First-principles data

When W in Im-3m is calculated with DFT (LDA), the bulk modulus is 352 GPa. Measurements on W (Im-3m) find a bulk modulus of 308 GPa (bcc). We ran rVV10 on AgBP2S6 in C2 and found that its bulk modulus is 25 GPa. When GaIn5As2P4 in Pm is calculated with MACE-MPA-0+D3(BJ) (machine-learned potential), the bulk modulus is 68 GPa. We ran DFT-PBE on ordered Sc0.5Al0.5N in P4/mmm and found that its bulk modulus is 213 GPa. When Al6CuPt2NiCo2 in Pmm2 is calculated with PET-OMat-S (machine-learned potential), the bulk modulus is 161 GPa. We ran PET-OMat-S (machine-learned potential) on ordered In0.25Ga0.25Al0.5 in Pm and found that its bulk modulus is 50 GPa. When Na3P in Immm is calculated with revPBE+D3, the bulk modulus is 21 GPa. In the lab, Na3P (hexagonal Na3As-type, P63/mmc) shows a bulk modulus of 26.5 GPa (powder, 300 K, XRD pressure-volume data). We ran PET-MAD-S 1.6 (machine-learned potential) on AlGa2BP4 in Pm and found that its bulk modulus is 93 GPa. We ran MACE-MPA-0 (machine-learned potential) on La4AsN3 in Pm-3m and found that its bulk modulus is 96 GPa. We ran MACE-MPA-0 (machine-learned potential) on Pd4Se3O in I-42m and found that its bulk modulus is 75 GPa. We ran PET-MAD-S 1.6 (machine-learned potential) on Hg2AsI in R3m and found that its bulk modulus is 27 GPa. We ran PET-OMat-S (machine-learned potential) on CdLi2SiGe2 in R3m and found that its bulk modulus is 46 GPa. When Ni2Pd4Si3 in Amm2 is calculated with MACE-MPA-0 (machine-learned potential), the bulk modulus is 169 GPa. When SnSi2Ge3 in Cmc2_1 is calculated with GFN1-xTB (tight binding), the bulk modulus is 76 GPa. When fcc copper is calculated with DFT-PBEsol, the bulk modulus is 165 GPa. In experiments on it, the bulk modulus is 140 GPa (fcc). When ordered Sc0.25Al0.75N in Pm-3m is calculated with SevenNet-0 (machine-learned potential), the bulk modulus is 300 GPa.